First-principles data

compound; space group; system; theory; remark; result; observed
TiAuB; P-3m1; -; MACE-MPA-0 (machine-learned potential); -; bulk modulus 79 GPa; -
Rb2AgTlI4; P2/m; -; PBEsol; without LO-TO splitting; highest zone-center phonon 103 cm-1; -
AlN (aluminum nitride); Fm-3m; -; LDA; -; volume 8.0 Å³/atom; AlN (P63mc): volume = 10.43 Å³/atom (diffraction)
Sr2SeH2; I4/mmm; cell parameters taken from Sr2TeH2; PBEsol; without LO-TO splitting; highest zone-center phonon 859 cm-1; -
Lu2C3N6; R-3c; [1-100] axis strained uniaxially by +1.6%; r2SCAN; -; volume 15.3 Å³/atom; unstrained Lu2C3N6 (R-3c): volume = 15.13 Å³/atom (293 K, diffraction)
NiPt3Au4; R-3m; -; MACE-MPA-0 (machine-learned potential); -; formation energy 0.07 eV/atom; -
Mg6Zn2N; Fm-3m; -; PET-OMat-S (machine-learned potential); -; lowest optical phonon at the zone centre (negative if imaginary) 71.66 cm⁻¹; -
Mg5ZnSe; P4/mmm; -; AM05; -; volume 21.8 Å³/atom; -
stannite copper cadmium tin sulfide; I-42m; at p = 3 GPa; r2SCAN; -; lowest optical phonon at the zone centre (negative if imaginary) 55.83 cm⁻¹; -
RbScGeBr6; P312; -; PBEsol; doubtful; electron effective mass 7.27 m_e; -
FeSi; Pm-3m; -; rev-vdW-DF2; -; calculated band gap 0.00 eV; FeSi (P213): band gap = 0.04 eV (approximate, correlated semiconductor, low-temperature gap)
L12 Pt3Ga; -; -; LDA; -; "density of states within about 0.2 eV of the Fermi level 0.637 states/eV per atom; mean Fermi velocity 3.529 10⁵ m/s"; -